Computed values

With r²SCAN+rVV10, we obtain for La2SF4 (space group R-3m) a V/N of 16 Å^3/atom.

With r2SCAN, we obtain for WO3 (space group R-3c) an enthalpy of formation of -2.3 eV per atom. In experiments on WO3 (P21/c), the formation enthalpy is -843.4 kJ/mol, or -2.185 eV/atom.

With HSE06+D3, we obtain for RbTiTaO5 (space group Pnma, orthorhombic) a V/N of 14 Å^3/atom.

Calculations on alpha-MoO3 (space group Pnma) with r²SCAN+rVV10 yield a V/N of 12 Å^3/atom. In the lab, MoO3 (Pnma) shows a volume of 12.69 Å³/atom (diffraction).

Calculations on Tl2BaSnTe4 (space group I-42d, tetragonal) with Boltzmann equation in r²SCAN+rVV10 (remark: without scattering by electrons; metallic, and in good metals electrons carry most of the heat; the lattice part leaves out scattering by electrons, so may be too high) yield a κph anisotropy ratio (max/min, 300 K, r2SCAN-BTE) of 1.37, a lowest principal lattice thermal conductivity at 300 K from the phonon Boltzmann equation with r2SCAN force constants of 0.35 W/m-K and an isotropically averaged lattice contribution to the thermal conductivity at 300 K (vdW-corrected r2SCAN) of 0.39 W/m-K.

Calculations on Hg8Mo3O13 (space group P-1, triclinic) with r²SCAN+rVV10 yield a G-modulus of 14 GPa and a Young modulus of 39 GPa.

With r2SCAN, we obtain for AgZnGeTe3 (space group P21/c, monoclinic) a V/N of 32 Å^3/atom.

With r2SCAN, we obtain for KNa3(N3)4 (space group P422, tetragonal) a B0 of 31 GPa.

With PBEsol, we obtain for the (110) surface of W2MoTc (space group Fm-3m) a surface formation energy of 3.2 J/m^2.

Calculations on SrCN2 (space group I4/mcm, tetragonal) with r²SCANh yield an electronic dielectric constant of 3.50, a frequency of the lowest Γ-point optical mode of 120 1/cm and a wavenumber of the highest vibrational mode at the Brillouin zone center with TO–LO splitting of 2133 1/cm.

Calculations on Sr2ZrGeO6 (space group Fm-3m) with PBE0 yield a calculated bandgap energy of 6.7 eV.

Calculations on Dy2Zn17 (space group R-3m, rhombohedral) with r2SCAN (remark: 4f moments left out) yield a magnetic moment of 0.0 μB/atom.

Calculations on MgHgO2 (space group R-3m) (carriers: electrons) with a model fitted to full electron-phonon transport (PBEsol, on bands fitted to HSE06's, with spin-orbit coupling) (remark: not converged) yield a highest direction-averaged electron power factor (PF), modelled by a fit to full matrix elements of 44 μW/(cm K²).

With r2SCAN, we obtain for Pb7Mn2Si6O21 (space group R3c) a V/N of 14 Å^3/atom.

Calculations on the (0001) surface of 1T-SnSe2 (space group P-3m1) with r²SCAN+rVV10 yield an ionization energy of 6.3 eV.

With r2SCAN, we obtain for a LuGa(BO3)2(10-14) slab (space group R-3, rhombohedral) a surface formation energy of 0.9 J/m^2.

With r²SCAN+rVV10, we obtain for LiTiCoGe (space group F-43m) a V/N of 12 Å^3/atom.

With r²SCAN+rVV10, we obtain for KSr2Bi (space group Cmcm, orthorhombic) a V/N of 46 Å^3/atom.

Calculations on G-type La2Si2O7 (temperature: 300) with Boltzmann equation in the hybrid HSE06 yield a HSE06-BTE ⟨κl⟩ at 300 K of 1.44 W/m-K, a lattice thermal conductivity along the least conductive direction at 300 K (BTE, HSE06) of 1.38 W/m-K, a ratio of largest to smallest principal lattice thermal conductivity at 300 K from the phonon Boltzmann equation at the HSE06 level of 1.09, a mean frequency-normalised phonon linewidth at 300 K from HSE06 Boltzmann transport of 3.02 % and a proportion of lattice thermal conductivity due to interband phonon tunnelling at 300 K (Boltzmann transport, HSE06) of 32.12 %.

With r2SCAN, we obtain for AuCu3-type ThSn3 an enthalpy of formation of -0.4 eV per atom.

With r2SCAN, we obtain for Sc8CO7 (space group Fm-3m) a magnetic moment of 0.0 μB/atom.

Calculations on NH4Zn4RhZr3F24 (space group P1, triclinic) with r²SCAN+rVV10 yield an enthalpy of formation of -2.8 eV per atom.

Calculations on HfZr2Ta2O11 (space group Pnna, orthorhombic) with HSE06 yield a calculated bandgap energy of 4.8 eV.

Calculations on CuSbTe2 (space group Pnma, orthorhombic) (temperature: 300, bands: hse06, carriers: holes, doping: 19) with AMSET without the carriers' screening of phonons (r²SCAN's bands fitted to HSE06's, with spin-orbit coupling) yield a μh (AMSET, 300 K) of 25 cm² V⁻¹ s⁻¹, an AMSET hole mobility along the second-best axis at 300 K of 21 cm² V⁻¹ s⁻¹, a POP share of the total hole scattering rate at 300 K (pure crystal) of 93 %, a hole POP scattering rate at 300 K (undoped crystal) of 57.3 per ps, a μh (p = 10¹⁹ cm⁻³, 300 K, AMSET) of 23 cm² V⁻¹ s⁻¹ and an AMSET electrical conductivity at 300 K for a hole concentration of 10¹⁹ cm⁻³ of 36 S/cm.